DFT results

With GGA-PBEsol, we obtain for wurtzite CdS (at 1 GPa) (remark: without LO-TO splitting) a highest Γ-point phonon frequency of 302 cm^-1. When CdS (F-43m) is measured, the highest zone-centre phonon is 246 cm⁻¹ (film, 4.1 nm, 100 K, in situ resonant Raman). Calculations on ordered MoAs<sub>0.5</sub>P<sub>0.5</sub> (space group #187) with GGA-PBE (remark: doubtful: it includes the strain energy of another functional's geometry) yield a formation energy from the elements of -0.38 eV per atom.